Simulation summary

Crystal	Space group	experiment	Functional	Remark	Result
CuMgScTe₃	P2₁/m	-	r²SCAN+rVV10	-	pressure coefficient of the band gap dE_g/dP -24.0 meV/GPa; theoretical band gap volume deformation potential 1.16 eV; theoretical direct band gap deformation potential ∂Eg,dir/∂ln V 1.18 eV; K 48.4 GPa
C₁₆H₁₃ClOS	Cc	-	r²SCAN+rVV10	-	pressure coefficient of the band gap dE_g/dP -156 meV/GPa; theoretical band gap volume deformation potential 1.83 eV; theoretical direct band gap deformation potential ∂Eg,dir/∂ln V 1.83 eV; K 11.7 GPa
Na₂MgSi	P6₃/mmc	-	r2SCAN	-	pressure coefficient of the band gap dE_g/dP -25.6 meV/GPa; theoretical band gap volume deformation potential 0.75 eV; theoretical direct band gap deformation potential ∂Eg,dir/∂ln V -3.27 eV; K 29.4 GPa
Sn2IF3	C2221	-	r2SCAN	-	pressure coefficient of the band gap dE_g/dP -178 meV/GPa; theoretical band gap volume deformation potential 2.28 eV; theoretical direct band gap deformation potential ∂Eg,dir/∂ln V 2.00 eV; K 12.8 GPa
Ba3CoO5	I4/mcm	-	r²SCAN+U	-	pressure coefficient of the band gap dE_g/dP -26.5 meV/GPa; theoretical band gap volume deformation potential 2.05 eV; theoretical direct band gap deformation potential ∂Eg,dir/∂ln V 2.05 eV; volume dependence of the magnetic moment, ∂ln m/∂ln V 0.06; K 77.3 GPa
TlCuTiTe₃	P2₁/m	-	r²SCAN+rVV10	-	pressure coefficient of the band gap dE_g/dP -15.7 meV/GPa; theoretical band gap volume deformation potential 0.55 eV; theoretical direct band gap deformation potential ∂Eg,dir/∂ln V 0.49 eV; K 34.8 GPa
Nd₃BeCrS₇	P6₃	-	r2SCAN	4f levels left out; 4f moments left out	pressure coefficient of the band gap dE_g/dP -48.9 meV/GPa; theoretical band gap volume deformation potential 3.01 eV; theoretical direct band gap deformation potential ∂Eg,dir/∂ln V 3.05 eV; volume dependence of the magnetic moment, ∂ln m/∂ln V 0.19; K 61.5 GPa
Sr₃RhO₆	R-3	-	r2SCAN	-	pressure coefficient of the band gap dE_g/dP 7.2 meV/GPa; theoretical band gap volume deformation potential -0.70 eV; theoretical direct band gap deformation potential ∂Eg,dir/∂ln V -0.87 eV; volume dependence of the magnetic moment, ∂ln m/∂ln V 0.11; K 97.2 GPa
V2SiO4	Pnma	-	r²SCAN+U	-	pressure coefficient of the band gap dE_g/dP -1.2 meV/GPa; theoretical band gap volume deformation potential 0.17 eV; theoretical direct band gap deformation potential ∂Eg,dir/∂ln V 0.26 eV; volume dependence of the magnetic moment, ∂ln m/∂ln V 0.15; K 140 GPa
CuSb₂F₈	C2/m	-	r²SCAN+rVV10	-	pressure coefficient of the band gap dE_g/dP -54.3 meV/GPa; theoretical band gap volume deformation potential 1.47 eV; theoretical direct band gap deformation potential ∂Eg,dir/∂ln V 1.57 eV; volume dependence of the magnetic moment, ∂ln m/∂ln V 0.02; K 27.1 GPa
La(SeO₃)F	P2₁/c	-	r2SCAN	-	pressure coefficient of the band gap dE_g/dP 1.5 meV/GPa; theoretical band gap volume deformation potential -0.10 eV; theoretical direct band gap deformation potential ∂Eg,dir/∂ln V 0.09 eV; K 62.1 GPa
corundum-type In₂O₃	R-3c	bulk modulus = 176 GPa (powder, room-temperature X-ray diffraction in a diamond anvil cell)	r2SCAN	-	pressure coefficient of the band gap dE_g/dP 37.2 meV/GPa; theoretical band gap volume deformation potential -6.46 eV; theoretical direct band gap deformation potential ∂Eg,dir/∂ln V -6.05 eV; K 173 GPa
MgNi₄O₈	R-3m	-	r²SCAN+U	-	pressure coefficient of the band gap dE_g/dP -11.9 meV/GPa; theoretical band gap volume deformation potential 1.26 eV; theoretical direct band gap deformation potential ∂Eg,dir/∂ln V 1.28 eV; volume dependence of the magnetic moment, ∂ln m/∂ln V -0.10; K 106 GPa
BaNb₂V₂O₁₁	R-3m	-	r2SCAN	-	pressure coefficient of the band gap dE_g/dP 15.3 meV/GPa; theoretical band gap volume deformation potential -1.37 eV; theoretical direct band gap deformation potential ∂Eg,dir/∂ln V -1.39 eV; K 89.6 GPa
anti-K2NiF4-type K₄OBr₂	-	-	r²SCAN+rVV10	-	pressure coefficient of the band gap dE_g/dP 19.4 meV/GPa; theoretical band gap volume deformation potential -0.39 eV; theoretical direct band gap deformation potential ∂Eg,dir/∂ln V -0.39 eV; K 19.9 GPa
BaCa2MgSi2O8	P-3m1	-	r2SCAN	-	pressure coefficient of the band gap dE_g/dP 45.0 meV/GPa; theoretical band gap volume deformation potential -5.18 eV; theoretical direct band gap deformation potential ∂Eg,dir/∂ln V -5.18 eV; K 115 GPa
Yb(OH)₂Cl	P2₁/m	-	r²SCAN+rVV10	-	pressure coefficient of the band gap dE_g/dP 39.7 meV/GPa; theoretical band gap volume deformation potential -2.33 eV; theoretical direct band gap deformation potential ∂Eg,dir/∂ln V -2.41 eV; volume dependence of the magnetic moment, ∂ln m/∂ln V -0.01; K 58.7 GPa
ordered Ba₀.₂₅Ca₀.₇₅S	P6₃/mmc	-	r²SCAN+rVV10	-	pressure coefficient of the band gap dE_g/dP -29.8 meV/GPa; theoretical band gap volume deformation potential 1.72 eV; theoretical direct band gap deformation potential ∂Eg,dir/∂ln V 1.06 eV; K 57.6 GPa
C22H26CdN8O6	P-1	-	r²SCAN+rVV10	-	pressure coefficient of the band gap dE_g/dP -132 meV/GPa; theoretical band gap volume deformation potential 2.33 eV; theoretical direct band gap deformation potential ∂Eg,dir/∂ln V 2.41 eV; K 17.6 GPa
PdCrSbO₆	P4₂nm	-	r²SCAN+U	-	pressure coefficient of the band gap dE_g/dP 10.9 meV/GPa; theoretical band gap volume deformation potential -2.41 eV; theoretical direct band gap deformation potential ∂Eg,dir/∂ln V -2.41 eV; volume dependence of the magnetic moment, ∂ln m/∂ln V 0.17; K 222 GPa
VBr₃	P-1	-	r²SCAN+U+rVV10	-	pressure coefficient of the band gap dE_g/dP -104 meV/GPa; theoretical band gap volume deformation potential 1.77 eV; theoretical direct band gap deformation potential ∂Eg,dir/∂ln V 1.72 eV; volume dependence of the magnetic moment, ∂ln m/∂ln V 0.09; K 17.1 GPa
C₆H₁₈I₆N₂Pb	P2₁/c	-	r²SCAN+rVV10	-	pressure coefficient of the band gap dE_g/dP -50.8 meV/GPa; theoretical band gap volume deformation potential 0.70 eV; theoretical direct band gap deformation potential ∂Eg,dir/∂ln V 0.62 eV; K 13.8 GPa
cotunnite-type SnCl₂	Pnma	bulk modulus = 31 GPa (powder, high-pressure XRD equation of state)	r²SCAN+rVV10	-	pressure coefficient of the band gap dE_g/dP -6.9 meV/GPa; theoretical band gap volume deformation potential 0.13 eV; theoretical direct band gap deformation potential ∂Eg,dir/∂ln V -1.10 eV; K 19.0 GPa
Ag₃AuSeS	I2₁3	-	r2SCAN	-	pressure coefficient of the band gap dE_g/dP 30.4 meV/GPa; theoretical band gap volume deformation potential -1.82 eV; theoretical direct band gap deformation potential ∂Eg,dir/∂ln V -1.82 eV; K 59.9 GPa
AgMgF₄	P2₁/c	-	r2SCAN	-	pressure coefficient of the band gap dE_g/dP 1.4 meV/GPa; theoretical band gap volume deformation potential -0.11 eV; theoretical direct band gap deformation potential ∂Eg,dir/∂ln V 0.02 eV; volume dependence of the magnetic moment, ∂ln m/∂ln V 0.23; K 81.9 GPa
Ba₈As₃P₂	P2/m	-	r²SCAN+rVV10	-	pressure coefficient of the band gap dE_g/dP 110 meV/GPa; theoretical band gap volume deformation potential -2.27 eV; theoretical direct band gap deformation potential ∂Eg,dir/∂ln V 0.34 eV; volume dependence of the magnetic moment, ∂ln m/∂ln V -0.01; K 20.6 GPa
ScVSbO6	C2/c	-	r²SCAN+U	-	pressure coefficient of the band gap dE_g/dP -6.5 meV/GPa; theoretical band gap volume deformation potential 1.11 eV; theoretical direct band gap deformation potential ∂Eg,dir/∂ln V 0.89 eV; volume dependence of the magnetic moment, ∂ln m/∂ln V 0.38; K 171 GPa
Cs5SiP3	Pnma	-	r²SCAN+rVV10	-	pressure coefficient of the band gap dE_g/dP 20.3 meV/GPa; theoretical band gap volume deformation potential -0.38 eV; theoretical direct band gap deformation potential ∂Eg,dir/∂ln V -0.75 eV; K 18.6 GPa
ordered Mg₀.₇₅Zn₀.₂₅S	P-43m	-	r2SCAN	-	pressure coefficient of the band gap dE_g/dP 69.1 meV/GPa; theoretical band gap volume deformation potential -4.43 eV; theoretical direct band gap deformation potential ∂Eg,dir/∂ln V -4.43 eV; K 64.0 GPa
C₁₀H₁₀Cl₂N₂	P-1	-	r²SCAN+rVV10	-	pressure coefficient of the band gap dE_g/dP -108 meV/GPa; theoretical band gap volume deformation potential 1.11 eV; theoretical direct band gap deformation potential ∂Eg,dir/∂ln V 1.06 eV; K 10.3 GPa
NaCaLuH₆	P-6	-	r2SCAN	-	pressure coefficient of the band gap dE_g/dP 6.9 meV/GPa; theoretical band gap volume deformation potential -0.36 eV; theoretical direct band gap deformation potential ∂Eg,dir/∂ln V -0.35 eV; K 51.9 GPa
Y2Be2SiO7	P-421m	-	r2SCAN	-	pressure coefficient of the band gap dE_g/dP 25.0 meV/GPa; theoretical band gap volume deformation potential -4.30 eV; theoretical direct band gap deformation potential ∂Eg,dir/∂ln V -3.99 eV; K 172 GPa